PbSr3S4 in P4/mmm was studied in DFT-HSE06, where its E_form equals -1.90 eV atom⁻¹. Within r2SCAN+rVV10, molybdenum(III) fluoride in R-3c (remark: not the ground state; doubtful: it relaxed to a cell whose proportions differ from the given one's by over 8%) is found to have a mean atomic volume of 13.3 Å3/atom. Measurements on it find a volume of 14.10 Å³/atom (diffraction).